DFT results

Compound	Symmetry	Case	Method	Result	experiment
zinc-blende AlSb	-	pressurized to 4 GPa	GGA-PBEsol	Hill-averaged Poisson ratio 0.322; speed of sound (longitudinal, polycrystalline) 4.924 km s⁻¹; transverse acoustic velocity vT in polycrystalline form 2.522 km s⁻¹; Debye temperature (elastic) 278.6 K	AlSb (F-43m) at ambient pressure: longitudinal speed of sound 4.85 km/s (298 K), transverse speed of sound 2.84 km/s; AlSb (zincblende, F-43m) at ambient pressure: Poisson's ratio 0.33, Debye temperature 292 K (300 K)
CsAu	Pm-3m	at 1.5 GPa	GGA-PBEsol	Hill-averaged Poisson ratio 0.315; speed of sound (longitudinal, polycrystalline) 2.072 km s⁻¹; transverse acoustic velocity vT in polycrystalline form 1.077 km s⁻¹; Debye temperature (elastic) 111.9 K	CsAu (CsCl type, Pm-3m) at ambient pressure: Debye temperature 72 K (4.2 K, from recoil-free fraction relative to metallic Au, at 1 bar, 197Au Mössbauer spectroscopy)
rock-salt LaP	-	-	GGA-PBEsol	Hill-averaged Poisson ratio 0.254; speed of sound (longitudinal, polycrystalline) 5.115 km s⁻¹; transverse acoustic velocity vT in polycrystalline form 2.936 km s⁻¹; Debye temperature (elastic) 324.9 K	-
Na2Te	Fm-3m	at 6 GPa	GGA-PBEsol	Hill-averaged Poisson ratio 0.381; speed of sound (longitudinal, polycrystalline) 4.006 km s⁻¹; transverse acoustic velocity vT in polycrystalline form 1.756 km s⁻¹; Debye temperature (elastic) 198.8 K	-
fluorite-type PbF2	-	pressurized to 10 GPa	GGA-PBEsol	Hill-averaged Poisson ratio 0.413; speed of sound (longitudinal, polycrystalline) 4.148 km s⁻¹; transverse acoustic velocity vT in polycrystalline form 1.597 km s⁻¹; Debye temperature (elastic) 216.7 K	PbF2 (cubic, Fm-3m) at ambient pressure: Debye temperature 225 K (single crystal); PbF2 (fluorite, Fm-3m) at ambient pressure: Poisson's ratio 0.333 (single crystal, 300 K, Hill average of single-crystal constants, ultrasonic pulse), longitudinal speed of sound 3.431 km/s (single crystal, 300 K, Hill average of single-crystal constants, ultrasonic pulse), transverse speed of sound 1.7 km/s (single crystal, 298 K, Hill average of single-crystal constants, resonance)
rock-salt CaS	-	[001] axis strained uniaxially by +2.4%	GGA-PBEsol	Hill-averaged Poisson ratio 0.214; speed of sound (longitudinal, polycrystalline) 6.491 km s⁻¹; transverse acoustic velocity vT in polycrystalline form 3.916 km s⁻¹; Debye temperature (elastic) 455.1 K	-
rock-salt PbSe	Fm-3m	-	GGA-PBEsol	Hill-averaged Poisson ratio 0.263; speed of sound (longitudinal, polycrystalline) 3.361 km s⁻¹; transverse acoustic velocity vT in polycrystalline form 1.905 km s⁻¹; Debye temperature (elastic) 206.7 K	Poisson's ratio 0.29 (rock salt, ultrasonic sound velocity), longitudinal speed of sound 3220 m/s (NaCl type), transverse speed of sound 1750 m/s (300 K, ultrasonic pulse-echo), Debye temperature 138 K (cubic, single crystal)
rock-salt CsI	-	-	GGA-PBEsol	Hill-averaged Poisson ratio 0.307; speed of sound (longitudinal, polycrystalline) 2.034 km s⁻¹; transverse acoustic velocity vT in polycrystalline form 1.074 km s⁻¹; Debye temperature (elastic) 93.49 K	CsI (CsCl type, Pm-3m): Poisson's ratio 0.255 (286 K, Hill average from single-crystal constants, ultrasonic pulse), longitudinal speed of sound 2.225 km/s (286 K, Hill average of single-crystal elastic constants, ultrasonic pulse), transverse speed of sound 1.276 km/s (286 K, Hill average from single-crystal constants, ultrasonic pulse); CsI (Pm-3m): Debye temperature 124 K (single crystal)
rock-salt BaO	Fm-3m	at 3 GPa	GGA-PBEsol	Hill-averaged Poisson ratio 0.311; speed of sound (longitudinal, polycrystalline) 4.767 km s⁻¹; transverse acoustic velocity vT in polycrystalline form 2.499 km s⁻¹; Debye temperature (elastic) 306.8 K	BaO (NaCl structure, Fm-3m) at ambient pressure: Debye temperature 291 K (from elastic constants, from measured elastic constants); BaO (rock salt, Fm-3m) at ambient pressure: Poisson's ratio 0.287 (296 K, adiabatic, Hill average of single-crystal constants, ultrasonic pulse), longitudinal speed of sound 4.528 km/s (296 K, adiabatic, Hill average of single-crystal constants, ultrasonic pulse), transverse speed of sound 2.43 km/s (298 K, adiabatic, Hill average of single-crystal constants, ultrasonic pulse)
rock-salt SrTe	-	-	PET-OMAD-S (machine-learned potential)	Hill-averaged Poisson ratio 0.241; speed of sound (longitudinal, polycrystalline) 3.469 km s⁻¹; transverse acoustic velocity vT in polycrystalline form 2.028 km s⁻¹; Debye temperature (elastic) 202.6 K	-
zinc-blende BeSe	-	-	GGA-PBEsol	Hill-averaged Poisson ratio 0.226; speed of sound (longitudinal, polycrystalline) 5.920 km s⁻¹; transverse acoustic velocity vT in polycrystalline form 3.524 km s⁻¹; Debye temperature (elastic) 452.9 K	-
ScAs	Fm-3m	on the lattice of ScS	GGA-PBEsol	Hill-averaged Poisson ratio 0.298; speed of sound (longitudinal, polycrystalline) 6.702 km s⁻¹; transverse acoustic velocity vT in polycrystalline form 3.592 km s⁻¹; Debye temperature (elastic) 463.6 K	-
TiSiO4	I-4m2	-	MACE-MPA-0 (machine-learned potential)	Hill-averaged Poisson ratio 0.383; speed of sound (longitudinal, polycrystalline) 8.711 km s⁻¹; transverse acoustic velocity vT in polycrystalline form 3.796 km s⁻¹; Debye temperature (elastic) 463.5 K	-
diamond-cubic Ge	-	-	GGA-PBE	Hill-averaged Poisson ratio 0.198; empirical Vickers hardness estimate 6.800 GPa; speed of sound (longitudinal, polycrystalline) 4.867 km s⁻¹; transverse acoustic velocity vT in polycrystalline form 2.987 km s⁻¹; Debye temperature (elastic) 340.8 K	Poisson's ratio 0.207 (isotropic average of measured elastic constants), Vickers hardness 7.65 GPa (diamond), longitudinal speed of sound 5.5 km/s (single crystal), transverse speed of sound 3.1 km/s (293 K), Debye temperature 374 K (diamond, 300 K)
zinc-blende GaAs	F-43m	-	GGA-PBEsol	Hill-averaged Poisson ratio 0.243; speed of sound (longitudinal, polycrystalline) 4.889 km s⁻¹; transverse acoustic velocity vT in polycrystalline form 2.848 km s⁻¹; Debye temperature (elastic) 332.3 K	Poisson's ratio 0.244 (isotropic average of measured elastic constants), longitudinal speed of sound 5.15 km/s (acoustic velocity for backward Brillouin scattering), transverse speed of sound 3.35 km/s (single crystal, 300 K, piezoelectrically active shear mode), Debye temperature 344 K (0 K)
A15 V3Ir	Pm-3n, #223	-	GGA-PBEsol	Hill-averaged Poisson ratio 0.284; speed of sound (longitudinal, polycrystalline) 6.329 km s⁻¹; transverse acoustic velocity vT in polycrystalline form 3.477 km s⁻¹; Debye temperature (elastic) 488.1 K	Debye temperature 445 K (A15)
Lu3PbC (lutetium lead carbide)	Pm-3m, #221	-	GGA-PBEsol	Hill-averaged Poisson ratio 0.195; speed of sound (longitudinal, polycrystalline) 3.964 km s⁻¹; transverse acoustic velocity vT in polycrystalline form 2.440 km s⁻¹; Debye temperature (elastic) 290.5 K	-
zinc-blende CdTe	F-43m	-	GGA-PBEsol	Hill-averaged Poisson ratio 0.349; speed of sound (longitudinal, polycrystalline) 3.209 km s⁻¹; transverse acoustic velocity vT in polycrystalline form 1.544 km s⁻¹; Debye temperature (elastic) 159.2 K	Poisson's ratio 0.4, longitudinal speed of sound 3.35 km/s (zincblende), transverse speed of sound 1.7 km/s (zincblende, 300 K), Debye temperature 160 K (calorimetric, limit T to 0 K)
NaCl-type SrO	-	pressurized to 3 GPa	GGA-PBEsol	Hill-averaged Poisson ratio 0.253; speed of sound (longitudinal, polycrystalline) 6.049 km s⁻¹; transverse acoustic velocity vT in polycrystalline form 3.478 km s⁻¹; Debye temperature (elastic) 452.4 K	SrO (Fm-3m) at ambient pressure: longitudinal speed of sound 5.674 km/s (300 K, Hill average of single-crystal elastic constants); SrO (cubic, Fm-3m) at ambient pressure: Poisson's ratio 0.21 (293 K, polycrystal average from single-crystal data); SrO (rock salt, Fm-3m) at ambient pressure: transverse speed of sound 3.43 km/s (single crystal, 300 K, Hill average from single-crystal constants, ultrasonic pulse), Debye temperature 438.5 K (296 K, from elastic constants, Hill average of single-crystal elastic constants, ultrasonic pulse)
intermetallic LiAg7	Fm-3m, #225	-	AM05	Hill-averaged Poisson ratio 0.333; speed of sound (longitudinal, polycrystalline) 3.951 km s⁻¹; transverse acoustic velocity vT in polycrystalline form 1.979 km s⁻¹; Debye temperature (elastic) 259.4 K	-
C15 ScAl2	Fd-3m	-	GGA-PBEsol	Hill-averaged Poisson ratio 0.186; speed of sound (longitudinal, polycrystalline) 7.875 km s⁻¹; transverse acoustic velocity vT in polycrystalline form 4.890 km s⁻¹; Debye temperature (elastic) 614.8 K	-
TiMo3	P2/m	-	GGA-PBEsol	Hill-averaged Poisson ratio 0.331; speed of sound (longitudinal, polycrystalline) 6.234 km s⁻¹; transverse acoustic velocity vT in polycrystalline form 3.133 km s⁻¹; Debye temperature (elastic) 421.8 K	-
Hf3Ge (hafnium germanide)	Pm-3n, #223	-	GGA-PBEsol	Hill-averaged Poisson ratio 0.323; speed of sound (longitudinal, polycrystalline) 3.817 km s⁻¹; transverse acoustic velocity vT in polycrystalline form 1.951 km s⁻¹; Debye temperature (elastic) 242.2 K	-
rock-salt PbTe	Fm-3m, #225	-	DFT-LDA	Hill-averaged Poisson ratio 0.249; speed of sound (longitudinal, polycrystalline) 3.211 km s⁻¹; transverse acoustic velocity vT in polycrystalline form 1.855 km s⁻¹; Debye temperature (elastic) 192.0 K	Poisson's ratio 0.26, longitudinal speed of sound 2910 m/s, or 2.91 km/s (300 K, ultrasonic pulse-echo), transverse speed of sound 1600 m/s, or 1.6 km/s (NaCl type), Debye temperature 125 K (cubic, single crystal)
LiF (lithium fluoride)	Fm-3m, #225	-	GGA-PBEsol	Hill-averaged Poisson ratio 0.210; speed of sound (longitudinal, polycrystalline) 7.293 km s⁻¹; transverse acoustic velocity vT in polycrystalline form 4.420 km s⁻¹; Debye temperature (elastic) 726.0 K	Poisson's ratio 0.225, longitudinal speed of sound 7.154 km/s (rock salt, 298 K, adiabatic, Hill average from single-crystal constants, ultrasonic pulse), transverse speed of sound 4.308 km/s (rock salt, 298 K, adiabatic, Hill average from single-crystal constants, ultrasonic pulse), Debye temperature 735 K (rocksalt, calorimetric, low-temperature limit)
zinc-blende ZnSe	-	pressurized to 1 GPa	GGA-PBE	Hill-averaged Poisson ratio 0.307; speed of sound (longitudinal, polycrystalline) 4.342 km s⁻¹; transverse acoustic velocity vT in polycrystalline form 2.292 km s⁻¹; Debye temperature (elastic) 267.5 K	ZnSe (F-43m) at ambient pressure: longitudinal speed of sound 4.27 km/s (298 K), transverse speed of sound 2.46 km/s, Debye temperature 276 K; ZnSe (sphalerite, F-43m) at ambient pressure: Poisson's ratio 0.28 (CVD material)
half-Heusler ScNiBi	F-43m	-	GGA-PBEsol	Hill-averaged Poisson ratio 0.252; speed of sound (longitudinal, polycrystalline) 4.524 km s⁻¹; transverse acoustic velocity vT in polycrystalline form 2.604 km s⁻¹; Debye temperature (elastic) 319.7 K	-
intermetallic NbMo	P2_1/m, #11	-	GGA-PBEsol	Hill-averaged Poisson ratio 0.340; speed of sound (longitudinal, polycrystalline) 5.948 km s⁻¹; transverse acoustic velocity vT in polycrystalline form 2.930 km s⁻¹; Debye temperature (elastic) 386.3 K	Nb0.5Mo0.5 (alloy, bcc, Im-3m): Debye temperature 380 K (calorimetric)
Ag	Fm-3m, #225	-	GGA-PBEsol	Hill-averaged Poisson ratio 0.364; speed of sound (longitudinal, polycrystalline) 3.935 km s⁻¹; transverse acoustic velocity vT in polycrystalline form 1.819 km s⁻¹; Debye temperature (elastic) 239.0 K	Poisson's ratio 0.38 (298 K), longitudinal speed of sound 3650 m/s (298 K), transverse speed of sound 1610 m/s (298 K), Debye temperature 216 K (from elastic constants, from measured elastic constants)
B2 YCu	-	-	GGA-PBE	Hill-averaged Poisson ratio 0.286; speed of sound (longitudinal, polycrystalline) 4.469 km s⁻¹; transverse acoustic velocity vT in polycrystalline form 2.446 km s⁻¹; Debye temperature (elastic) 294.5 K	Poisson's ratio 0.3 (from measured elastic constants); YCu (Pnma): Debye temperature 260 K (calorimetric, calorimetry 2-80 K)